Computed values

tetragonal diiron arsenide (Fe₂As) (#129) | r2SCAN+D4 | cell parameter a: 3.811 Å | c: 5.704 Å [experimental value: a = 3.634, c = 5.985 Å (Cu2Sb type)]
monoclinic ZnNa₂Ge₂S₆ (#9) | SCAN | cell parameter a: 7.261 Å | cell length b: 12.342 Å | c: 11.498 Å | interaxial angle β: 100.43 °
rhombohedral Fe₂LuO₄ (#166) | LAK | cell parameter a: 3.455 Å | c: 25.270 Å [experimental value: a = 3.441, c = 25.239 Å (polycrystal, laboratory XRD)]
marcasite-type osmium diphosphide | r2SCAN+rVV10 | cell parameter a: 5.095 Å | cell length b: 5.900 Å | c: 2.933 Å [experimental value: a = 5.084, b = 5.874, c = 2.904 Å (120 K, diffraction, on the paper's own axes)]
monoclinic EuKPSe₄ (#11) | DFT-PBE | cell parameter a: 6.940 Å | cell length b: 6.974 Å | c: 9.247 Å | interaxial angle β: 107.29 ° [experimental value: a = 6.847, b = 6.952, c = 9.044 Å (crystal structure refinement, on the paper's own axes)]
monoclinic strontium selenate (SrSeO₄) (#14) | optB86b-vdW | cell parameter a: 6.882 Å | cell length b: 7.368 Å | c: 8.684 Å | interaxial angle β: 127.12 ° [experimental value: b = 7.34 Å (single crystal, single-crystal X-ray diffraction, on the paper's own axes)]
monoclinic phosphorus pentaselenide (P₂Se₅) (#14) | revPBE (remark: it relaxed far from the starting structure) | cell parameter a: 8.439 Å | cell length b: 28.866 Å | c: 7.966 Å | interaxial angle β: 115.85 °
spinel cadmium chromium selenide (#227) | HSEsol | cell parameter a: 10.693 Å [experimental value: a = 10.721 Å (spinel)]